Simulation summary

- Hf₂Ge (space group I4/mcm), +1% [001] uniaxial strain: MACE-MPA-0 (machine-learned potential) average volume per atom 19.5 A^3/atom
- MnF3 (space group Pm-3m), spins alternating (111) planes: DFT (PBEsol) average volume per atom 14.1 A^3/atom [expt.: MnF3 (C2/c): volume 12.55 Å³/atom (diffraction)]
- ordered Hg₀.₆Zn₀.₄Se (space group Cm), +1% [100] uniaxial strain: vdW-DF2 average volume per atom 30.6 A^3/atom
- A7 elemental phosphorus (space group R3̄m), -0.5% [11̄00] uniaxial strain: rev-vdW-DF2 average volume per atom 16.1 A^3/atom [expt.: unstrained P (Cmce): volume 19.03 Å³/atom (293 K, diffraction)]
- SrFeSn₂Ge (space group I4mm): r2SCAN+rVV10 average volume per atom 23.3 A^3/atom
- MnFe₂Pt₂Pd₅ (space group P4mm), biaxially strained by -1.6% in the (001) plane: DFT (PBEsol) average volume per atom 13.9 A^3/atom
- RhPt8 (space group I4/mmm): GFN1-xTB (tight binding) average volume per atom 17.1 A^3/atom
- ZrTaBSn (space group P3m1): DFT (PBEsol) average volume per atom 17.2 A^3/atom
- Co₄Pt₅Cu (space group P4/mmm), biaxially strained by +1% in the (001) plane: DFT (r2SCAN) average volume per atom 13.5 A^3/atom
- PtPd₃Ni₄ (space group I4/mmm), biaxially strained by +3% in the (001) plane: SevenNet-l3i5 (machine-learned potential) average volume per atom 13.5 A^3/atom
- Co3Zn2Ge (space group P-3m1): optPBE-vdW average volume per atom 11.9 A^3/atom
- TiW₂Mo₄Al (space group R3m), R3m-type order, 50% pairs of dissimilar atoms: DFT (r2SCAN) average volume per atom 15.6 A^3/atom